We ran TPSS on YC6 [Pm-3m] (on the lattice of YB6) and found that its mean density of states in a window of roughly ±0.2 eV centred on E$_F$ is 0.302 states/eV per atom.
When cubic Mg$_2$Si is calculated with PW91, the theoretical band gap is 0.22 eV. When it is measured, the band gap is 0.78 eV (antifluorite, indirect, extrapolated to 0 K, electrical measurements).
We ran PBEsol on half-Heusler ScNiSb [F-43m] (at 10 GPa) (remark: doubtful: the gap is so narrow that the bands may be inverted) and found that its electron effective mass is 0.76 m_e.
We ran PET-OMat-S (machine-learned potential) on Al3PSb2 [I-4m2] and found that its lattice thermal conductivity at 300 K, averaged over x, y and z is 22.69 W m⁻¹ K⁻¹, its lattice contribution to the thermal conductivity normal to the c axis at 300 K is 25.43 W m⁻¹ K⁻¹ and its average lattice thermal conductivity of the isotopically pure crystal at 300 K is 23.06 W m⁻¹ K⁻¹.
When sphalerite (ZnS) is calculated with LDA, the directional harmonic mean hole mass ⟨1/m$_h$*⟩⁻¹ is 0.342 m_e. In the lab, ZnS (F-43m) shows a hole mass of 0.59 m_e (zincblende, 300 K).
We ran HSE06 on In$_2$AlP$_2$As [I$\bar{4}$m2, no. 119] (on the lattice of In2GaP2As) and found that its theoretical band gap is 1.74 eV.
When cubic AlP (+2% biaxial strain in the (001) plane) is calculated with PBEsol, the volume is 20.8 Å³/atom.
We ran r2SCAN on ScInN2 [P4/mmm] (+3.6% shear strain between [001] and [110]) and found that its strain energy per atom is 6.956 meV per atom and its tangential stress is 5.074 GPa.
When hawleyite (CdS) is calculated with r2SCAN, the theoretical min. direct gap is 1.527 eV. Experiment gives CdS (F-43m) a band gap of 2.4 eV (zincblende, 300 K, direct).
When ordered Li$_2$Se$_{0.75}$S$_{0.25}$ [Pm$\bar{3}$m, no. 221] is calculated with PBEsol, the electron effective mass is 0.37 m_e.
When rock-salt SrS [Fm-3m] (+3% biaxial strain in the (111) plane) is calculated with PBEsol, the lowest Γ-point phonon frequency excluding acoustic modes (imaginary reported as negative) is 166.1 1/cm, the average high-frequency dielectric constant is 4.788, the lattice thermal conductivity at 300 K, averaged over x, y and z is 9.015 W m⁻¹ K⁻¹, the lattice contribution to the thermal conductivity normal to the c axis at 300 K is 8.791 W m⁻¹ K⁻¹, the lattice thermal conductivity in the c direction at 300 K is 9.463 W m⁻¹ K⁻¹ and the average lattice thermal conductivity of the isotopically pure crystal at 300 K is 9.069 W m⁻¹ K⁻¹. As measured, unstrained SrS (rock-salt, Fm-3m) has an electronic permittivity of 4.36.
We ran PET-OMat-S (machine-learned potential) on RuNi [P$\bar{3}$m1, no. 164] and found that its volume is 12.5 Å³/atom.
We ran PET-OMAD-S (machine-learned potential) on low quartz (SiO$_2$) (at 2 GPa) and found that its volume is 12.2 Å³/atom. When SiO2 (P3221) at ambient pressure is measured, the volume is 13.03 Å³/atom (diffraction).
When antifluorite Li$_2$S [Fm$\bar{3}$m, no. 225] (+1.5% shear strain between [110] and [001]) is calculated with HSE06, the theoretical band gap is 4.33 eV.
We ran PET-OMAD-S (machine-learned potential) on wurtzite CdSe [P63mc] and found that its elastic stiffness c44 is 12.45 GPa, its ν$_H$ is 0.373, its polycrystalline P-wave velocity is 3.528 km s⁻¹, its transverse wave speed c$_T$ in a polycrystalline solid is 1.587 km s⁻¹ and its θ$_D$ from elastic constants is 175.1 K. When it is measured, the C44 is 13.17 GPa (hexagonal, single crystal, constant electric field), the Poisson's ratio is 0.37, the longitudinal speed of sound is 3.86 km/s (single crystal, 300 K, piezoelectrically active mode), the transverse speed of sound is 1.54 km/s (single crystal, 300 K, piezoelectrically active shear mode) and the Debye temperature is 180 K.
When wurtzite BP [P6$_3$mc, no. 186] is calculated with PET-OMAD-S (machine-learned potential), the lattice thermal conductivity at 300 K, averaged over x, y and z is 431.9 W m⁻¹ K⁻¹, the lattice contribution to the thermal conductivity normal to the c axis at 300 K is 456.5 W m⁻¹ K⁻¹, the lattice thermal conductivity in the c direction at 300 K is 382.6 W m⁻¹ K⁻¹ and the average lattice thermal conductivity of the isotopically pure crystal at 300 K is 469.7 W m⁻¹ K⁻¹. In experiments on BP (F-43m), the thermal conductivity is 540 W/(m K). In experiments on BP (zincblende, F-43m), the thermal conductivity is 4.6 W/(cm K).